Calculated properties

ZrPd3 in Pm-3m | revTPSS | ΔH_f -0.82 eV atom⁻¹; vs experiment: ZrPd3 (P63/mmc): formation enthalpy -337.6 kJ/mol, or -0.8747 eV/atom (powder, direct synthesis calorimetry)